Simulation summary

* orthorhombic BPH4 [Pmn2_1], (021) surface: r2SCAN+rVV10 surface energy 0.14 J/m2
* cubic Zn2Ni3O8 (zinc nickel oxide) [P4_332]: r2SCAN+U shear modulus 55 GPa, Young's modulus 149 GPa
* HfTi3Ir4GeSb3 [R3m], spin-orbit: if heavy: Ziman's formula (on r2SCAN's electron-phonon coupling, with PBEsol's spin-orbit correction) rise of the phonon-limited resistivity with temperature at 300 K in r2SCAN, with any correction for spin-orbit coupling 0.372 % per K
* orthorhombic Tl4RaSe7 (thallium radium selenide) [Cmm2], non-spin-polarized: r2SCAN+rVV10 calculated band gap 0.26 eV
* orthorhombic Mn-Fe-Al compound MnFeAl2 [Pmmm]: r2SCAN meta-GGA largest atomic moment 3.30 μB, magnetisation 0.00 T, size of the spin polarisation at Fermi level 0.00 % [experimental value: MnFeAl2 (alloy, Pm-3m): saturation moment per atom = 0.44 μB (2 K, SQUID)]
* cubic TlAl3Te5 (thallium aluminum telluride) [P2_13]: r2SCAN meta-GGA lattice thermal conductivity along a at 300 K by the Boltzmann equation in r2SCAN 0.52 W/(m K), lattice thermal conductivity along b at 300 K by the Boltzmann equation in r2SCAN 0.52 W/(m K), lattice thermal conductivity along c at 300 K by the Boltzmann equation in r2SCAN 0.52 W/(m K), free path beyond which half of the heat is carried at 300 K by the Boltzmann equation in r2SCAN 27.5 nm, mean lattice thermal conductivity with one isotope of each element at 300 K by the Boltzmann equation in r2SCAN 0.53 W/(m K), share of the heat-carrying phonons' scattering that is by four-phonon collisions at 300 K by the Boltzmann equation in r2SCAN 10.3 %
* tetragonal Mg2Be4CO4 [I4/mmm]: r2SCAN, from the elastic constants longitudinal sound speed of a polycrystal 9.88 km/s, shear sound speed of a polycrystal 6.24 km/s, Debye temperature from the elastic constants 983 K
* cubic Ca2FePdH6 (calcium iron palladium hydride) [Fm-3m]: r2SCAN meta-GGA magnetic moment 0.00 μB/atom
* NiAs-type VTe, (11-20) surface: r2SCAN meta-GGA surface energy 1.02 J/m2
* Zn3SeS2 [Imm2]: r2SCAN meta-GGA magnetic moment 0.00 μB/atom
* hexagonal Ba7Cl2F12 [P-6]: r2SCAN meta-GGA share of the positive part of the expansion at 300 K that modes with a negative Grüneisen parameter cancel, by r2SCAN 0.00 %, mismatch between 17 × 10⁻⁶/K and the mean linear thermal expansion at 300 K by r2SCAN 5.3 10⁻⁶/K
* orthorhombic Ga3AsS3 [Pmn2_1]: r2SCAN+rVV10 volume 22.1 Å³/atom